At the r²SCAN level, Cr$_{2}$Hf$_{4}$K$_{2}$O$_{13}$ in C2/m shows a largest local magnetic moment (spin contribution) of 2.060 μB. According to GGA-PBEsol, HfNbTi2O8 in Cm (-1.6% biaxial strain in the (100) plane) has a volume per atom of 13 Å^3/atom. At the GGA-PBE level, Ru$_{2}$SrBaO$_{6}$ in Amm2 shows an electronic DOS in a window of about ±0.2 eV centered on the Fermi energy of 0.605 states/eV per atom, a spin polarization near the Fermi level of -8.60 % and a largest local magnetic moment (spin contribution) of 0.258 μB. At the PET-MAD-S 1.6 (machine-learned potential) level, AlAgTe$_{2}$O$_{8}$ in P2/c shows a compression modulus of 121 GPa. According to PET-OMat-S (machine-learned potential), ordered Si$_{0.5}$Ge$_{0.25}$Sn$_{0.25}$ in R3m has a volume per atom of 25 Å^3/atom. At the GGA-PBEsol level, YLa$_{3}$N in Pm-3m (lattice parameters set to La$_{3}$InN values) shows an electronic DOS in a window of about ±0.2 eV centered on the Fermi energy of 0.971 states/eV per atom. According to r²SCAN, Cr$_{2}$CaSrF$_{10}$ in I4/mmm has a largest local magnetic moment (spin contribution) of 2.880 μB. At the GGA-PBE level, Sn$_{2}$GeSiO$_{8}$ in Cmm2 shows a hole effective mass m$_{h}$* harmonically averaged over directions of 1.552 mₑ. According to MACE-MPA-0 (machine-learned potential), Ga$_{3}$InSb$_{3}$As in Amm2 has a volume per atom of 30 Å^3/atom. According to GGA-PBEsol, strontium nitride fluoride in R-3m (remark: doubtful) has a hole effective mass m$_{h}$* harmonically averaged over directions of 2.830 mₑ. At the GGA-PBEsol level, Sr2TiNbO6 in P4/mmm shows an electronic DOS in a window of about ±0.2 eV centered on the Fermi energy of 0.191 states/eV per atom, an isotropic shear modulus μ (Hill approximation) of 104.1 GPa, a modulus of elasticity (Hill average) of 263.2 GPa, an elastic stiffness c11 of 374.4 GPa, an elastic stiffness c12 of 97.16 GPa and an elastic stiffness c13 of 93.99 GPa. At the r²SCAN level, MgPb$_{3}$O$_{4}$ in P4/mmm shows a ΔE$_{f}$ of -1.4 eV per atom. According to GGA-PBE, fcc copper has a volumetric mass density of 8.791 g/cm³, an avg. NN distance r$_{NN}$ of 2.570 angstrom, an a of 3.635 angstrom and a minimum distance from Cu to any other atom of 2.570 angstrom. As measured, it has a density of 8.93 g/cm³ (cubic, 298 K) and a = 3.61 Å (cubic). According to PET-OMat-S (machine-learned potential), Mg$_{3}$Ca$_{3}$N$_{4}$ in P2/m has a volume per atom of 16 Å^3/atom. According to GGA-PBE, ordered In$_{0.5}$Ga$_{0.5}$P in P-4m2 (lattice parameters set to InGaAs$_{2}$ values) (remark: without LO-TO splitting) has a highest optical phonon frequency at Γ of 278 cm-1. When unstrained In0.5Ga0.5P (alloy, F-43m) is measured, the highest zone-centre phonon is 372 cm⁻¹ (infrared transmission). At the r²SCAN level, InSc$_{2}$N$_{3}$ in I4/mmm (+0.75% strain applied along the [110] axis) shows a volume per atom of 12 Å^3/atom. According to SCAN, Hf3SSe5 in R3 has an average electron effective mass of 0.50 mₑ. According to GGA-PBE, NiAs-type scandium monotelluride in P6$_{3}$/mmc has a ΔE$_{f}$ of -1.2 eV per atom. According to MACE-MPA-0 (machine-learned potential), Ti$_{2}$ZrHfO$_{8}$ in P-4m2 has a volume per atom of 13 Å^3/atom. According to RPBE, Zr$_{2}$Ba$_{3}$S$_{4}$Te$_{3}$ in I4mm has an electronic DOS in a window of about ±0.4 eV centered on the Fermi energy of 0.166 states/eV per atom. According to PW91, AlBN$_{2}$ in P-4m2 (remark: doubtful) has a hole effective mass m$_{h}$* harmonically averaged over directions of 0.727 mₑ. At the HSE03 level, a nanosheet of antimony tritelluride shows an E$_{vac}$ − E$_{CBM}$ of 4.1 eV. At the rVV10 level, InSbS3 in C2/m (remark: doubtful: it includes the strain energy of another functional's geometry) shows a ΔE$_{f}$ of -0.4 eV per atom. According to PBE0@PBE, ordered Al$_{0.75}$In$_{0.25}$N in Pm-3m (-3% [110] uniaxial strain, lateral dimensions fixed) has a theoretical bandgap of 4.1 eV. At the PBE0@PBE level, ordered Cd$_{0.25}$Zn$_{0.75}$Te in Pm shows a theoretical smallest direct gap of 2.672 eV. At the GGA-PBEsol level, W in Im-3m (-2% biaxial strain in the (001) plane) shows a volumetric mass density of 19.86 g/cm³, an avg. NN distance r$_{NN}$ of 2.714 angstrom, a shortest center-to-vertex distance in the W coordination polyhedron of 2.714 angstrom, a maximum first-shell bond length around tungsten of 2.714 angstrom and a perpendicular strain ε$_{⊥}$ along the (001) normal of 1.772 %. In the lab, unstrained W (Im-3m) shows a density of 19.3 g/cm³ (bulk). According to MS2, GaScSi$_{2}$O$_{7}$ in C2 (at 5 gigapascals) has a theoretical bandgap of 4.8 eV. According to GGA-PBE, TiSe$_{2}$O$_{6}$ in P2$_{1}$/c (+3% (100) biaxial strain, out-of-plane dimension fixed) has an energy difference ΔE with respect to the unstrained lattice of 7.203 meV atom⁻¹ and an avg. in-plane stress (+ = tension) of 2.411 GPa. At the GW (G0W0@PBE) level, Ge$_{4}$SSe$_{2}$Te in Pm (applied [100]–[010] shear of +3.38%) shows a theoretical smallest direct gap of 0.895 eV. According to PET-OMat-S (machine-learned potential), In3GaP4 in R3m (+2% uniaxial strain along [0001]) has an energy difference ΔE with respect to the unstrained lattice of 3.536 meV atom⁻¹ and a uniaxial stress (tension positive) of 2.243 GPa. At the GGA-PBEsol level, NiAs-type titanium(II) telluride shows a volume per atom of 20 Å^3/atom. Measurements on it find a volume of 20.34 Å³/atom (diffraction). At the GGA-PBEsol level, Ni$_{6}$PtFe in Pmm2 ((001) in-plane biaxial strain of +0.5%) shows an a of 4.099 angstrom, a cell length b of 5.059 angstrom, a c-axis length of 4.327 angstrom, a volumetric mass density of 11.16 g/cm³, an avg. NN distance r$_{NN}$ of 2.475 angstrom and a shortest center-to-vertex distance in the Fe coordination polyhedron of 2.474 angstrom.